Calculated properties

At the DFT-PBEsol level, a neutral Al vacancy (site 2 of 5) in WMoAl10 (space group P312) (36-atom cell) shows a density of states within about 0.4 eV of the Fermi level of 0.279 states/eV per atom.

At the vdW-DF-cx level, MgSnAs2(11-20) (space group R3m) (8.7 Å thick film) (remark: doubtful: it includes the strain energy of another functional's geometry) shows a surface energy of 0.62 J/m2.

At the DFT-PBE level, monoclinic HfO2(001) (space group P21/c) (7.9 Å thick film) shows an ionization energy of 7.18 eV.

At the DFT-PBEsol level, the (11-20) surface of Ga2PAs (space group P3m1) (9.8 Å film) shows a surface energy of 0.67 J/m2.

According to DFT-r2SCAN, the (11-20) surface of GaAl4Sb5 (space group R3m) (8.7 Å film) has an electron affinity of 4.05 eV.

At the HSE06@PBE level, the (11-20) surface of YAlO3 (space group R-3c) (10.6 Å film) shows an electron affinity of 2.12 eV.

At the DFT-r2SCAN level, ZrB12 (space group Fm-3m) (remark: doubtful: it includes the strain energy of another functional's geometry) shows a formation energy of -0.23 eV/atom.

At the PET-OMAD-S (machine-learned potential) level, a neutral Si vacancy defect (site 6 of 6) in Ge3Si3C (space group Cm) (28-atom supercell, elemental reference states) shows a formation energy of 1.78 eV.

According to PET-OMat-S (machine-learned potential), the (11-20) surface of MgZnO2 (space group P3m1) (6.5 Å film) has a surface energy of 1.12 J/m2.

According to DFT-PBE, ordered Ga0.8Al0.2Sb(100) (space group Imm2) (8.8 Å thick film) has an electron affinity of 3.97 eV.

Experiment gives AgGaTe2 (I-42d) a band gap of 1.32 eV. According to DFT-PBE, AgGaTe2 (space group I-42d) has a computed band gap of 0.18 eV.

According to DFT (LDA), ZrCoH3(100) (space group Cmcm) (5.3 Å thick film) has a density of states within about 0.2 eV of the Fermi level of 0.505 states/eV per atom, a spin polarisation near the Fermi level of -24.47 % and a largest spin moment on one atom of 0.733 μB.